First-principles data

## titanium tungsten oxide (TiWO₅) (Pmn2₁, #31), (100)-oriented surface, 9.4-Å-thick slab
DFT (PBEsol) results
surface energy: 0.78 J m⁻²

## ordered In₀.₅Ga₀.₅N (R3̄m, #166), (112̄0)-oriented surface, 4.7-Å-thick slab
DFT (PBEsol) results
computed bandgap: 0.00 eV
expt.: In0.5Ga0.5N (alloy, wurtzite, P63mc): band gap 1.75 eV (film, 295 K, optical absorption)

## AlBN2 (R3m), (11-20) surface, 5.7 Å film
PET-OMAD-S (machine-learned potential) results
surface energy: 0.92 J m⁻²

## ordered In₀.₄Ga₀.₆As (R3m, #160), (112̄0)-oriented surface, 4.1-Å-thick slab
DFT (PBEsol) results
IP: 5.21 eV

## zirconium molybdenum tungsten nitride (Zr₂MoW₃N₆) (Cm, #8)
r2SCAN meta-GGA results
average volume per atom: 10.8 Å³ per atom

## tetragonal gamma-LiAlO₂
DFT (PBEsol) results
cell parameter a: 5.176 Å
cell parameter along the c axis: 6.264 Å
ρ_calc: 2.609 g/cm³
nearest-neighbor distance averaged over all atoms: 1.808 Å
shortest nearest-neighbor distance: 1.764 Å
expt.: a = 5.169, c = 6.267 Å (γ), density 2.55 g/cm³ (γ)

## 1T-PtSe2 (P-3m1), sheet, 3 layers
DFT (PBE) results
remark: doubtful
work function φ: 4.53 eV

## chalcopyrite LiInSe₂ (I4̄2d, #122)
DFT (PBEsol) results
computed bandgap: 1.60 eV
expt.: LiInSe2 (Pna21): band gap 2.85 eV